Simulation summary

rhombohedral Mg₂InTaO₆ [R3] was studied in r²SCAN+rVV10, where its V/N equals 11.1 Å³ per atom.
Within r2SCAN, monoclinic Mg₂CdTe₃ [Cc] is found to have a V/N of 34.2 Å³ per atom.
Within vdW-DF-cx, orthorhombic Ca₂LaIr [Pnma] is found to have a V/N of 29.1 Å³ per atom.
cubic IrSbTe [P2₁3] was studied in r2SCAN, where its V/N equals 22.3 Å³ per atom.
cubic PtGaSn [F-43m] was studied in r2SCAN, where its V/N equals 20.0 Å³ per atom.
Within r2SCAN, TbScS3 [Pnma] is found to have a V/N of 21.4 Å³ per atom.
Ca2ScMn6Si6 [I4/mmm] was studied in r2SCAN, where its V/N equals 16.8 Å³ per atom.
cubic Cu₂ZnGa [Fm-3m] was studied in r2SCAN, where its V/N equals 12.7 Å³ per atom.
Within r²SCAN+rVV10, LaSeS [P21/c] is found to have a V/N of 24.3 Å³ per atom.
Within r²SCAN+rVV10, double perovskite Cs2AgAsCl6 [Fm-3m] is found to have a V/N of 27.7 Å³ per atom.
Within r2SCAN, hexagonal yttrium oxide sulfide is found to have a V/N of 16.4 Å³ per atom.
Within r²SCAN0, Ca3(BO3)2 [R-3c] is found to have a V/N of 11.4 Å³ per atom. As measured, it has a volume of 11.59 Å³/atom (diffraction).
monoclinic SiTeS [P2₁/c] was studied in PBEsol, where its V/N equals 28.9 Å³ per atom.
cubic Li₂Fe₃F₈ [P4₃32] was studied in r²SCAN+U, where its V/N equals 11.9 Å³ per atom.
trigonal Mg₄CdSe₅ [P3m1] was studied in r2SCAN, where its V/N equals 26.7 Å³ per atom.
rhombohedral Dy₂Hg₃ [R-3m] was studied in r2SCAN, where its V/N equals 24.6 Å³ per atom.
Hf2ReAg [P4/mmm] was studied in r²SCAN+rVV10, where its V/N equals 18.4 Å³ per atom.
monoclinic Bi₂OF₄ [C2/c] was studied in r2SCAN, where its V/N equals 14.1 Å³ per atom.
BaMg5Sn2 [Immm] was studied in r2SCAN, where its V/N equals 27.4 Å³ per atom.
Within r2SCAN, monoclinic Ga₂Al₄O₉ [C2/m] is found to have a V/N of 9.7 Å³ per atom.
Within r²SCANh, CdInAsS [Pca21] is found to have a V/N of 26.8 Å³ per atom.
Within HSE06, trigonal BaCaMgP₂ [P3m1] is found to have a V/N of 28.0 Å³ per atom.
Within r2SCAN, La4P3Br [Cmmm] is found to have a V/N of 28.1 Å³ per atom.
monoclinic NaSn₄S₈ [C2/m] was studied in r²SCAN+rVV10, where its V/N equals 24.6 Å³ per atom.
orthorhombic K₂SnBi [Pbcm] was studied in r2SCAN, where its V/N equals 37.4 Å³ per atom.
Within r²SCAN+U, Mn7(PO4)6 [P-1] is found to have a V/N of 11.6 Å³ per atom.
Within r²SCAN+rVV10, orthorhombic MgPd₂Si [Pnma] is found to have a V/N of 15.5 Å³ per atom.
Within r2SCAN, monoclinic Ag₂GaAlO₄ [C2/m] is found to have a V/N of 11.5 Å³ per atom.
Within r²SCAN+rVV10, In3AsS2 [Immm] is found to have a V/N of 22.1 Å³ per atom.
Within r2SCAN, BaMg9Cd2 [I41/amd] is found to have a V/N of 25.0 Å³ per atom.
tetragonal AIS was studied in HSE06+D3, where its V/N equals 23.7 Å³ per atom. Experimentally, it has a volume of 24.16 Å³/atom (diffraction).
Within r2SCAN, cubic MoZn₆ [Fm-3m] is found to have a V/N of 15.8 Å³ per atom.